{"compound": "RbLiMg7Te6Se2", "space_group": "P3m1", "method": "HSEsol, of the electrons alone, at long wavelengths", "Δn": 0.278, "refractive index n": 1.904}
{"compound": "ILi", "space_group": "No. 225", "method": "r²SCAN, of the electrons alone, at long wavelengths", "Δn": 0.000, "refractive index n": 1.961, "experimental value": "refractive index = 1.955 (at 589.3 nm)"}
{"compound": "Mg₄O₁₂Ta₂W", "space_group": "No. 148", "method": "r²SCAN, of the electrons alone, at long wavelengths", "Δn": 0.079, "refractive index n": 2.109}
{"compound": "CaAlO(BO3)", "space_group": "Ccc2", "method": "r²SCAN, of the electrons alone, at long wavelengths", "Δn": 0.045, "refractive index n": 1.597}
{"compound": "O₄TiZn₂", "space_group": "No. 74", "method": "r²SCANh, of the electrons alone, at long wavelengths", "Δn": 0.168, "refractive index n": 2.142, "experimental value": "O4TiZn2 (Fd-3m): refractive index = 2.17 (at 589 nm)"}
{"compound": "Be₄C₅N₁₀Zn", "space_group": "No. 5", "method": "r²SCANh, of the electrons alone, at long wavelengths", "Δn": 0.619, "refractive index n": 1.859}
{"compound": "B₂O₄₇Si₁₈Zn₈", "space_group": "No. 5", "method": "r²SCAN, of the electrons alone, at long wavelengths", "Δn": 0.031, "refractive index n": 1.548}
{"compound": "Ba₃O₁₀Zn₇", "space_group": "No. 47", "method": "r²SCAN, of the electrons alone, at long wavelengths", "Δn": 0.018, "refractive index n": 2.137}
{"compound": "Ge₇Si", "space_group": "No. 215", "method": "r²SCANh, of the electrons alone, at long wavelengths", "Δn": 0.000, "refractive index n": 3.795}
{"compound": "Au₂HfMgS₄", "space_group": "No. 15", "method": "HSEsol, of the electrons alone, at long wavelengths", "Δn": 0.410, "refractive index n": 2.569}
{"compound": "BiLiS₂", "space_group": "No. 62", "method": "r²SCAN, of the electrons alone, at long wavelengths", "Δn": 0.568, "refractive index n": 2.592}
{"compound": "MoO₅Zr", "space_group": "No. 129", "method": "r²SCAN, of the electrons alone, at long wavelengths", "Δn": 0.168, "refractive index n": 1.999}
{"compound": "As₅Bi₃O₁₂", "space_group": "No. 1", "method": "r²SCAN, of the electrons alone, at long wavelengths", "Δn": 0.115, "refractive index n": 2.143}
{"compound": "Al₅C₆Mg₃Sc", "space_group": "No. 157", "method": "r²SCANh, of the electrons alone, at long wavelengths", "Δn": 0.168, "refractive index n": 2.753}
{"compound": "BaLi₂Sn₂Te₄", "space_group": "No. 166", "method": "r²SCAN, of the electrons alone, at long wavelengths", "Δn": 0.372, "refractive index n": 3.181}
{"compound": "Bi₃NaSe₅", "space_group": "No. 12", "method": "r²SCAN, of the electrons alone, at long wavelengths", "Δn": 0.691, "refractive index n": 3.664}
{"compound": "Hg3BeS4", "space_group": "I-42m", "method": "r²SCAN, of the electrons alone, at long wavelengths", "Δn": 0.052, "refractive index n": 2.815}
{"compound": "AsGe₂P₃Zn₂", "space_group": "No. 5", "method": "r²SCANh, of the electrons alone, at long wavelengths", "Δn": 0.042, "refractive index n": 3.200}
{"compound": "CsF₄Hg", "space_group": "No. 15", "method": "HSE06, on the structure from r²SCAN+rVV10, of the electrons alone, at long wavelengths", "Δn": 0.147, "refractive index n": 1.708}
{"compound": "bixbyite In₂O₃", "method": "r²SCAN, of the electrons alone, at long wavelengths", "Δn": 0.000, "refractive index n": 2.078, "experimental value": "refractive index = 2.043 (single crystal, at 800 nm)"}
{"compound": "CdGaPS", "space_group": "R3m", "method": "r²SCANh, of the electrons alone, at long wavelengths", "Δn": 0.020, "refractive index n": 2.660}
{"compound": "Mg₂O₈Ti₃", "space_group": "No. 12", "method": "r²SCANh, of the electrons alone, at long wavelengths", "Δn": 0.375, "refractive index n": 2.073}
{"compound": "Ba₉O₂₇SnZr₈", "space_group": "No. 162", "method": "r²SCAN, of the electrons alone, at long wavelengths", "Δn": 0.001, "refractive index n": 2.107}
{"compound": "AsBO₃", "space_group": "No. 161", "method": "r²SCAN, of the electrons alone, at long wavelengths", "Δn": 0.220, "refractive index n": 1.729}